Computed values

Within LDA, wurtzite InN [P6<sub>3</sub>mc, hexagonal] is found to have an enthalpy of formation of -0.21 eV atom⁻¹. In experiments on it, the formation enthalpy is -4.8 kcal/mol (298 K).
PbAs2O6 [P-31m] was studied in HSE06, where its calculated lowest direct band-gap energy E<sub>dir</sub> equals 3.827 eV.
monoclinic ordered Ge<sub>0.75</sub>Si<sub>0.25</sub>O<sub>2</sub> [C2, monoclinic] was studied in r2SCAN, where its lattice parameter a equals 7.045 Å, its unit cell dimension b equals 7.040 Å and its c-axis lattice parameter equals 7.025 Å.
orthorhombic O5 Ta2 (010) [Pmmn, orthorhombic] (film 19.7 angstroms in thickness) was studied in PBE, where its γ<sub>surf</sub> equals 0.60 J/m².
Zn2SeTe [P3m1] was studied in HSE06, where its calculated maximum bandgap in the neighbourhood of the Fermi energy equals 1.432 eV and its calculated ε(lowest unoccupied) − ε(highest occupied) equals 1.432 eV. As measured, ZnSe0.5Te0.5 (alloy, F-43m) has a band gap of 2.12 eV.
Within PBEsol, Y2ScGaAlN5 [Cm] is found to have an average volume per atom of 11.7 Å^3/atom.
Within r2SCAN, monoclinic Ge2 Si2 Ta1 W1 [C2/m, monoclinic] is found to have a calculated bandgap of 0.00 eV.
Within LDA, a neutral Li<sub>i</sub> center in hexagonal B1 N1 [P-6m2, hexagonal] (supercell of 48 atoms) (remark: doubtful: the moment doesn't fit the electron count, so bands are partly filled on this k-mesh) is found to have a calculated maximum bandgap in the neighbourhood of the Fermi energy of 3.769 eV and a calculated ε(lowest unoccupied) − ε(highest occupied) of 0.000 eV. In the lab, undoped B1 N1 (P-6m2) shows an optical gap of 6.04 eV (deep-UV cryogenic micro-photoluminescence of the exciton).
An atomically thin sheet of rhombohedral Nb1 S1 Te1 [R3m, rhombohedral] (1L) was studied in MS2, where its calculated bandgap equals 0.00 eV.
A sheet of InGa3S4 was studied in PBEsol, where its ⟨d<sub>NN</sub>⟩ equals 2.350 Å, its thickness between the outermost atoms equals 4.890 Å, its lattice parameter a equals 3.628 Å, its unit cell dimension b equals 6.301 Å, its mean Ga–neighbor distance (4 nearest neighbors) equals 2.382 Å and its mean In–neighbor distance (4 nearest neighbors) equals 2.512 Å.
The (11-20) surface of Hf2N2S [P63/mmc] (5.3 Å film) was studied in PBEsol, where its γ<sub>surf</sub> equals 1.64 J/m².
Within mBJ, cubic perovskite KMnF<sub>3</sub> [Pm-3m, cubic] (remark: not the ground state) is found to have a calculated maximum bandgap in the neighbourhood of the Fermi energy of 4.551 eV and a calculated ε(lowest unoccupied) − ε(highest occupied) of 4.551 eV.
Within PBE+D3(BJ), the (010) surface of GeSiN2O [Cm] (9.0 Å film) is found to have an ionisation energy of 6.43 eV.
Within PBE+D3(BJ), rhombohedral O1 Tl2 [R-3m, rhombohedral] is found to have an average volume per atom of 23.1 Å^3/atom. Measurements on O1 Tl2 (R-3m) find a volume of 22.51 Å³/atom (diffraction).
Within PBE, WC-type MoC (11-20) (film 5.8 angstroms in thickness) is found to have a ⟨d<sub>NN</sub>⟩ of 2.091 Å, a film thickness (nucleus to nucleus) of 4.157 Å and a minimum nearest-neighbour distance of 2.029 Å.
Within GFN1-xTB (tight binding), monoclinic Al3 As3 Ga1 In1 P2 [Cm, monoclinic] is found to have an average volume per atom of 22.5 Å^3/atom.